DFT results

Cd2SSe in P4/mmm, tetragonal, -0.8% axial strain in the [001] direction | GGA-PBEsol | a-axis length 3.913 Å | unit cell dimension c 5.489 Å | density 6.636 g cm⁻³ | average nearest-neighbor distance 2.744 Å | minimum distance from Se to its nearest neighbors 2.744 Å | longest Se bond length in the first coordination shell 2.767 Å
TaMo2Cu2Al6 in Cm, monoclinic, -1.6% (001) biaxial strain | GGA-PBE | a-axis length 9.260 Å | lattice parameter b 3.646 Å | unit cell dimension c 9.883 Å | density 6.753 g cm⁻³ | average nearest-neighbor distance 2.625 Å | minimum distance from Mo to its nearest neighbors 2.618 Å
Rb2KTaO8 in I-42m, tetragonal | GGA-PBEsol | a-axis length 7.015 Å | unit cell dimension c 7.796 Å | density 4.493 g cm⁻³ | average nearest-neighbor distance 1.857 Å
Ba2FeNbO6 in Amm2, orthorhombic, +0.8% (001) biaxial strain | GGA-PBE | a-axis length 8.489 Å | lattice parameter b 5.752 Å | unit cell dimension c 5.683 Å | density 6.216 g cm⁻³ | average nearest-neighbor distance 2.144 Å | minimum distance from Nb to its nearest neighbors 1.951 Å
Cd3Zn5S5Se3 in Cm, monoclinic, -0.8% axial strain in the [010] direction | GGA-PBE | a-axis length 27.51 Å | lattice parameter b 3.990 Å | unit cell dimension c 7.065 Å | density 4.694 g cm⁻³ | average nearest-neighbor distance 2.425 Å | minimum distance from Cd to its nearest neighbors 2.539 Å
Dy2Co2Pb in P4/mbm, tetragonal | GGA-PBE | a-axis length 7.378 Å | unit cell dimension c 3.772 Å
Sn3Ge3N8 in Pm, monoclinic, -3% (001) biaxial strain | GGA-PBEsol | a-axis length 8.020 Å | lattice parameter b 3.145 Å | unit cell dimension c 8.548 Å | density 5.947 g cm⁻³ | average nearest-neighbor distance 1.884 Å | minimum distance from Ge to its nearest neighbors 1.817 Å
CaPbSn2O6 in P4/mmm, tetragonal, pressure: 10 GPa | GGA-PBEsol | a-axis length 3.974 Å | unit cell dimension c 7.950 Å | density 7.681 g cm⁻³ | average nearest-neighbor distance 2.144 Å | minimum distance from Ca to its nearest neighbors 2.758 Å | longest Ca bond length in the first coordination shell 2.810 Å
Y3Ir2Ga2Sb2 in C2/m | GGA-PBEsol | a-axis length 10.58 Å | lattice parameter b 4.482 Å | unit cell dimension c 8.909 Å | density 9.361 g cm⁻³ | average nearest-neighbor distance 2.676 Å | β angle of the conventional unit cell 119.7 deg
CuC5N3H4S in P21, monoclinic, +1% (001) biaxial strain | PBE+D3(BJ) | a-axis length 3.773 Å | lattice parameter b 10.66 Å | unit cell dimension c 8.095 Å | density 2.083 g cm⁻³ | average nearest-neighbor distance 1.235 Å | minimum distance from Cu to its nearest neighbors 1.887 Å
Ba2CdGeO5 in Pmm2, orthorhombic, pressure: 3 GPa | r2SCAN meta-GGA | a-axis length 4.050 Å | lattice parameter b 8.342 Å | unit cell dimension c 4.341 Å | density 6.111 g cm⁻³ | average nearest-neighbor distance 2.096 Å | minimum distance from O to its nearest neighbors 1.730 Å
MoCoGe in P-62m, hexagonal | GGA-PBE | a-axis length 6.090 Å | unit cell dimension c 3.820 Å | density 9.239 g cm⁻³ | average nearest-neighbor distance 2.442 Å
InGaAsSb in Pmm2 | GGA-PBEsol | a-axis length 4.290 Å | lattice parameter b 4.324 Å | unit cell dimension c 6.115 Å | density 5.580 g cm⁻³ | average nearest-neighbor distance 2.583 Å | minimum distance from As to its nearest neighbors 2.529 Å
Ga3Al2Sb5 in R3m, rhombohedral | GGA-PBEsol | a-axis length 4.335 Å | unit cell dimension c 53.07 Å | density 5.029 g cm⁻³ | average nearest-neighbor distance 2.651 Å
1T-CrSe2, +3% axial strain in the [11-20] direction | rVV10 | a-axis length 3.564 Å | unit cell dimension c 5.658 Å | density 5.504 g cm⁻³ | average nearest-neighbor distance 2.508 Å | minimum distance from Se to its nearest neighbors 2.508 Å | longest Se bond length in the first coordination shell 2.529 Å [lab value: unstrained CrSe2 (octahedral coordination, P-3m1): a = 3.399, c = 5.915 Å]
SrCd2P2 in P-3m1, at 6 GPa | GGA-PBEsol | a-axis length 4.216 Å | unit cell dimension c 6.940 Å | density 5.820 g cm⁻³ | average nearest-neighbor distance 2.648 Å | avg. NN distance at the Sr site (6 neighbors) 2.978 Å [lab value: SrCd2P2 (P-3m1) at ambient pressure: a = 4.338 Å (powder, Guinier X-ray diffraction)]
TiO2 in P3221, trigonal, +2.4% (0001) biaxial strain | GGA-PBE | a-axis length 5.887 Å | unit cell dimension c 6.115 Å | density 2.168 g cm⁻³ | average nearest-neighbor distance 1.826 Å | minimum distance from Ti to its nearest neighbors 1.826 Å | longest Ti bond length in the first coordination shell 1.826 Å [lab value: unstrained TiO2 (rutile, P42/mnm): density = 4.2 g/cm³]
Rb2VPAs in Immm, orthorhombic, pressure: 3 GPa | GGA-PBEsol | a-axis length 4.658 Å | lattice parameter b 4.809 Å | unit cell dimension c 11.10 Å | density 4.380 g cm⁻³ | average nearest-neighbor distance 2.706 Å | minimum distance from V to its nearest neighbors 2.329 Å
rock-salt TaC in Fm-3m | GGA-PBEsol | a-axis length 4.444 Å | density 14.61 g cm⁻³ | average nearest-neighbor distance 2.222 Å | closest interatomic contact involving tantalum 2.222 Å [lab value: a = 4.455 Å (rock-salt (B1), most probable value of several determinations), density = 14.3 g/cm³ (298 K)]
GeSb2S4 in R3m, rhombohedral, +1.5% (0001) biaxial strain | rev-vdW-DF2 | a-axis length 3.921 Å | unit cell dimension c 37.06 Å | density 4.487 g cm⁻³ | average nearest-neighbor distance 2.675 Å | minimum distance from Sb to its nearest neighbors 2.676 Å | longest Sb bond length in the first coordination shell 2.927 Å
LiFeP in P4/nmm, tetragonal | GGA-PBEsol | a-axis length 3.660 Å | density 3.962 g cm⁻³ | average nearest-neighbor distance 2.338 Å | minimum distance from Fe to its nearest neighbors 2.200 Å | longest Fe bond length in the first coordination shell 2.200 Å [lab value: a = 3.696 Å (single crystal)]
SrAg2Si2 in I4/mmm, tetragonal, -1% (001) biaxial strain | GGA-PBEsol | a-axis length 4.297 Å | unit cell dimension c 10.46 Å | density 6.182 g cm⁻³ | average nearest-neighbor distance 2.621 Å | minimum distance from Sr to its nearest neighbors 3.255 Å | longest Sr bond length in the first coordination shell 3.385 Å [lab value: unstrained SrAg2Si2 (I4/mmm): a = 4.38, c = 10.48 Å; unstrained SrAg2Si2 (ThCr2Si2 type, I4/mmm): density = 5.94 g/cm³ (X-ray density, X-ray diffraction)]
Ca2FeO3Cl, sheet | GGA-PBE | a-axis length 3.808 Å | average nearest-neighbor distance 2.195 Å | thickness t measured between outermost atomic centres 11.91 Å | minimum distance from Fe to its nearest neighbors 1.929 Å | longest Fe bond length in the first coordination shell 1.929 Å
Li4PCl in R-3m, rhombohedral, -1.5% (0001) biaxial strain | GGA-PBEsol | a-axis length 4.120 Å | unit cell dimension c 21.20 Å | density 1.505 g cm⁻³ | average nearest-neighbor distance 2.420 Å | minimum distance from Cl to its nearest neighbors 2.662 Å | longest Cl bond length in the first coordination shell 2.662 Å
CdSbAlS4 in I-4, tetragonal, pressure: 3 GPa | GGA-PBEsol | a-axis length 5.385 Å | unit cell dimension c 10.86 Å | density 4.106 g cm⁻³ | average nearest-neighbor distance 2.342 Å | minimum distance from S to its nearest neighbors 2.251 Å | longest S bond length in the first coordination shell 2.629 Å
Pb4Nb2O9 in P-3m1, trigonal, pressure: 4 GPa | r2SCAN meta-GGA | a-axis length 5.757 Å | unit cell dimension c 7.990 Å | density 8.390 g cm⁻³ | average nearest-neighbor distance 2.105 Å | minimum distance from Nb to its nearest neighbors 1.850 Å | longest Nb bond length in the first coordination shell 1.850 Å
SnGe2Te3 in P-3m1, trigonal, +4.5% axial strain in the [11-20] direction | GGA-PBEsol | a-axis length 4.286 Å | unit cell dimension c 10.31 Å | density 6.393 g cm⁻³ | average nearest-neighbor distance 2.991 Å | minimum distance from Ge to its nearest neighbors 2.964 Å | longest Ge bond length in the first coordination shell 3.009 Å
MnFe4 in I4/mmm, -1% biaxial strain in the (001) plane | GGA-PBE (remark: doubtful) | a-axis length 2.422 Å | unit cell dimension c 19.07 Å | density 8.262 g cm⁻³ | average nearest-neighbor distance 2.422 Å | minimum distance from Mn to its nearest neighbors 2.422 Å | longest Mn bond length in the first coordination shell 2.489 Å
Zn2Ta2VO8 in C2/c, monoclinic | PBE+U | a-axis length 19.53 Å | lattice parameter b 5.959 Å | unit cell dimension c 5.314 Å | β angle of the conventional unit cell 90.20 deg
tetragonal ZrOS in P4/nmm, -0.75% biaxial strain in the (001) plane | GGA-PBE | a-axis length 3.585 Å | unit cell dimension c 6.429 Å | density 5.599 g cm⁻³ | average nearest-neighbor distance 2.385 Å | minimum distance from Zr to its nearest neighbors 2.193 Å | longest Zr bond length in the first coordination shell 2.193 Å [lab value: unstrained ZrOS (phase not stated): density = 4.87 g/cm³]
WMoSi4 in P2, monoclinic, -1% (001) biaxial strain | GGA-PBEsol | a-axis length 4.535 Å | lattice parameter b 6.528 Å | unit cell dimension c 7.976 Å | density 8.274 g cm⁻³ | average nearest-neighbor distance 2.537 Å | minimum distance from Si to its nearest neighbors 2.528 Å
TiZrS4 in P3m1, trigonal, +1.5% axial strain in the [11-20] direction | PBE+D3(BJ) | a-axis length 3.520 Å | unit cell dimension c 11.39 Å | density 3.598 g cm⁻³ | average nearest-neighbor distance 2.482 Å | minimum distance from Ti to its nearest neighbors 2.425 Å | longest Ti bond length in the first coordination shell 2.459 Å